In experiments on LaIr2 (Fd-3m), a = 7.694 Å (single crystal, single-crystal X-ray diffraction). At the MS2 level, LaIr2 in Fd-3m shows a lattice constant a of 7.632 Å.

Experiment gives SnGa4S7 (Pc) a = 7.269, b = 6.361, c = 12.408 Å (293 K, X-ray diffraction, on the paper's own axes). According to PBEsol, SnGa<sub>4</sub>S<sub>7</sub> in No. 7 has a lattice constant a of 7.239 Å, a lattice constant b of 6.356 Å, a lattice constant c of 12.414 Å and a cell angle β of 106.67 degrees.

As measured, SnF4 (I4/mmm) has a = 4.048, c = 7.93 Å (SnF4 type). At the vdW-DF3-opt2 level, SnF4 in I4/mmm shows a lattice constant a of 4.113 Å and a lattice constant c of 7.871 Å.

Experimentally, Mo2C (Pbcn) has a = 4.731 Å (powder XRD, on the paper's own axes). At the vdW-DF-cx level, Mo2C in Pbcn shows a lattice constant a of 4.711 Å, a lattice constant b of 6.025 Å and a lattice constant c of 5.193 Å.

Experimentally, BaMoO4 (I41/a) has a volume of 16.67 Å³/atom (298 K, diffraction). At the r2SCAN level, scheelite-type BaMoO4 in I41/a shows a volume of 16.8 Å³ per atom.

In experiments on Ni3S4 (Fd-3m), the formation enthalpy is -301.11 kJ/mol (298 K). According to RPA, Ni3S4 in Fd-3m (on the r2SCAN structure) has a formation energy of -0.39 eV per atom.

At the r²SCAN+D4 level, NiYGe<sub>3</sub> in No. 65 shows a volume of 17.7 Å³ per atom.

According to AM05, corundum-type Ti2O3 in R-3c has a net magnetic moment of 0.00 μB per atom.

According to PBE+D3, L21 GaHfNi<sub>2</sub> has a net magnetic moment of 0.00 μB per atom.

Experimentally, InGdBa2Te5 (Cmc21) has a = 4.501, b = 20.064, c = 14.078 Å (153 K, diffraction, on the paper's own axes). At the RPBE level, InGdBa<sub>2</sub>Te<sub>5</sub> in No. 36 shows a lattice constant a of 4.653 Å, a lattice constant b of 21.108 Å and a lattice constant c of 14.545 Å.

According to SCAN, KInSe2 in C2/c has a formation energy of -1.07 eV per atom.

Measurements on CsErZnTe3 (Cmcm) find a band gap of 2.12 eV (approximate value). At the HISS level, CsErZnTe3 in Cmcm (on the r2SCAN+rVV10 structure) (remark: 4f levels left out) shows a computed least direct gap of 2.37 eV.

Experiment gives K2B4O7 (phase not stated) a formation enthalpy of -796.9 kcal/mol (polycrystal, 298 K, solution calorimetry). At the PBE+D3 level, K2B4O7 in P-1 shows a formation energy of -2.43 eV per atom.

In experiments on RuO2 (P42/mnm), the formation enthalpy is -72.8 kcal/mol (298 K). According to r²SCAN+rVV10, RuO2 in P42/mnm has a formation energy of -1.24 eV per atom.

Measurements on Al2Hf (P63/mmc) find a = 5.23, c = 8.651 Å (Zn2Mg type). According to vdW-DF-cx, C14 Al<sub>2</sub>Hf in No. 194 has a lattice constant a of 5.223 Å and a lattice constant c of 8.647 Å.

According to r²SCAN0, beta-PbO<sub>2</sub> in No. 136 has a computed least direct gap of 1.43 eV.

In experiments on EuOs4Sb12 (Im-3), the saturation moment per atom is 0.353 μB (filled skutterudite, single crystal, printed per Eu). At the B3LYP level, EuOs4Sb12 in Im-3 (remark: in its own antiferromagnetic order) shows a net magnetic moment of 0.00 μB per atom.

When NiB (Cmcm) is measured, the formation enthalpy is -46 kJ/mol (quoted from thermochemical reference data). At the PBEsol level, NiB in Cmcm shows a formation energy of -0.30 eV per atom.

When Sb2Te3 (R-3m) is measured, the band gap is 0.3 eV (rhombohedral). According to BEEF-vdW, α-Sb<sub>2</sub>Te<sub>3</sub> has a computed band gap of 0.45 eV.

As measured, La3LuSe6 (Pnnm) has a band gap of 1.26 eV (powder, diffuse reflectance). According to revPBE+D3, La3LuSe6 in Pnnm has a computed band gap of 0.33 eV.

In experiments on PrPt2 (Fd-3m), a = 7.711 Å (MgCu2 type). According to revPBE+D3, PrPt2 in Fd-3m has a lattice constant a of 7.715 Å.

In experiments on TeCl4 (C2/c), the formation enthalpy is -77.2 kcal/mol (298 K). At the PBEsol level, TeCl<sub>4</sub> in No. 15 shows a formation energy of -0.67 eV per atom.

At the PBEsol level, Hg<sub>3</sub>Cs<sub>2</sub>S<sub>4</sub> in No. 72 shows a formation energy of -0.63 eV per atom.

At the mTASK level, alpha-MnS in Fm-3m (on the r2SCAN structure) shows a computed least direct gap of 3.48 eV.

As measured, AlCo (Pm-3m) has a = 2.86 Å (CsCl type). According to HSEsol, B2 AlCo has a lattice constant a of 2.835 Å.

Experiment gives InCuO2 (R-3m) a highest zone-centre phonon of 678 cm⁻¹ (3-layer polytype, powder, Raman). At the revPBE level, delafossite InCuO<sub>2</sub> in No. 166 (remark: without LO-TO splitting) shows a highest zone-center phonon frequency of 609 cm⁻¹.

As measured, EuBa2SbO6 (Fm-3m) has a volume of 15.29 Å³/atom (diffraction). At the revPBE level, double perovskite EuBa<sub>2</sub>SbO<sub>6</sub> shows a volume of 16.2 Å³ per atom.

In experiments on NiCO3 (R-3c), the volume is 8.98 Å³/atom (diffraction). According to B3LYP, calcite-type NiCO<sub>3</sub> has a volume of 9.3 Å³ per atom.

According to vdW-DF2, hexagonal Laves phase Ru<sub>2</sub>Gd has a spin moment of Gd of 6.99 μB and a spin moment of Ru of 0.18 μB.

According to PBE0, Rb2ZrF6 in P-3m1 has a computed least direct gap of 10.00 eV.

According to r²SCAN0, Rb<sub>3</sub>Sb<sub>2</sub>Br<sub>9</sub> in No. 164 has a formation energy of -1.31 eV per atom.

Experimentally, MnSO4 (Cmcm) has a = 5.267, b = 8.046, c = 6.848 Å (diffraction, on the paper's own axes). According to PBE+U, MnSO<sub>4</sub> in No. 63 has a lattice constant a of 5.331 Å, a lattice constant b of 8.244 Å and a lattice constant c of 7.007 Å.